Calculated properties

formula, symmetry, lab value, functional, result
Ca2W3O8, Cm, -, r²SCAN's bands fitted to HSE06's (with spin-orbit coupling), "band gap of the bands used, in HSE06 with spin-orbit coupling 1.96 eV"
Na2Li2B2O5, Cmcm, -, hybrid DFT (HSE06), calculated band gap 6.26 eV
SiO2, P21, SiO2 (P3121): volume = 12.62 Å³/atom (diffraction), DFT (r2SCAN), volume 13.0 Å³/atom
ZnBeSe2 (1 0 2), I-42d, -, DFT (r2SCAN), ionization energy 6.12 eV
RaCu2O4, Fmmm, -, r²SCAN+U, bulk modulus 63 GPa
Ca2Al3Zr14N19, R3m, -, DFT (r2SCAN), width of the hyperbolic range of photon energy 0.00 eV; chroma C* 25; lightness L* 78; redness a* -3; yellowness b* 25; least plasma energy over polarisations 0.05 eV
CsTlTi4V6O24, P21, -, r²SCAN+U, density 3.62 g/cm³; energy above competing phases -5 meV/atom
BiAsO3, P21, -, r²SCAN+D4, "lowest optical vibration at Γ 55 cm⁻¹; highest vibration at Γ, with the longitudinal shift 749 cm⁻¹; static permittivity across the layers 12.34"
SrCa3Al3Si5, P3m1, -, r²SCAN with the coupling to phonons, Sommerfeld coefficient γ in r2SCAN 17.70 mJ/(mol K²)
Bi2ZrTiO7, P41, -, r²SCANh, calculated least direct gap 3.88 eV; calculated band gap with spin-orbit coupling 3.57 eV; density 7.26 g/cm³; energy above competing phases 42 meV/atom
stannite Cu2HgGeS4, -, "Cu2HgGeS4 (high-temperature orthorhombic, Pmn21): band gap = 1.6 eV", hybrid DFT (HSE06), calculated least direct gap 1.09 eV
FePd2Cu, P4/mmm, -, DFT (r2SCAN), energy of formation -0.14 eV/atom